First-principles data

Q: What does r2SCAN+U, quasi-harmonic to first order give for tetragonal BaMoO3 (P4/mmm)?
A: The mean linear thermal expansivity α (r2SCAN+U, T = 300 K) is 7.5 10⁻⁶/K, the average linear CTE (300–1000 K, r2SCAN+U) is 8.7 10⁻⁶/K, the mode-averaged Gruneisen parameter ⟨γ⟩ at T = 300 K calculated with r²SCAN+U is 1.53 and the αK_T at 300 K from r²SCAN+U is 3.80 MPa/K.
Experimentally, BaMoO3 (Pm-3m) has a linear thermal expansion coefficient of 9.47 10⁻⁶/K (298 to 873 K).

Q: What does r2SCAN give for Ba2Si3O6(TeO3)2 (P213)?
A: The average volume per atom is 14 Å³/atom.

Task: estimate the r2SCAN result for Tm4B6O15 (C2/c).
Answer: mass density 7.09 g/cm³ and decomposition energy (negative if stable) 37 meV atom⁻¹

Task: estimate the r2SCAN+rVV10, from the optical spectrum result for rhombohedral Sr3La2Ge2S4 (R-3m).
Answer: conduction-electron plasma energy 2.57 eV

Task: estimate the r2SCAN result for cubic Zr6WN8 (Fm-3m).
Answer: mass density 7.57 g/cm³, E_coh 7.00 eV atom⁻¹ and Fermi-level density of states 0.391 per eV per atom

Task: estimate the r2SCAN+rVV10 result for rhombohedral Cu2Bi4Te (R-3m).
Answer: average volume per atom 29 Å³/atom

Task: estimate the r2SCAN+rVV10 result for arsenopyrite-type RuAsS.
Answer: ΔEf -0.6 eV atom⁻¹

Task: estimate the r2SCAN+rVV10 result for MgSnP2 (P-4m2).
Answer: average volume per atom 25 Å³/atom

Q: What does r2SCAN+rVV10 give for NiAs-type BeTe (P63/mmc)?
A: The B0 is 71 GPa.
Measurements on BeTe (zinc blende (B3), F-43m) find a bulk modulus of 66.8 GPa (powder, 300 K).

Q: What does an optimally tuned hybrid (PBE-based) give for ScGaAlN3 (Cc)?
A: The tuned short-range Hartree–Fock exchange fraction is 23.8 % and the Wannier spread Ω of the orbital used for tuning is 1.55 Å².

Q: What does Boltzmann equation in the hybrid HSE06 give for stannite Ag2ZnSnS4?
A: The coherence fraction κC/κL at 300 K (HSE06, BTE) is 5.80 %, the HSE06 anisotropy ratio (max/min) of the lattice thermal conductivity at 300 K is 1.3, the smallest eigenvalue of the HSE06 κl tensor at 300 K is 1.73 W/m-K, the mean relative phonon linewidth at 300 K (HSE06) is 3.3 % and the mean phonon thermal conductivity at 300 K from Boltzmann transport with the HSE06 hybrid functional is 2.11 W/m-K.

Q: What does HSE06 give for orthorhombic Ca2CdAs2 (Cmc21)?
A: The theoretical bandgap energy is 1.6 eV.
Experimentally, it has a band gap of 1.0 eV (UV/vis absorption).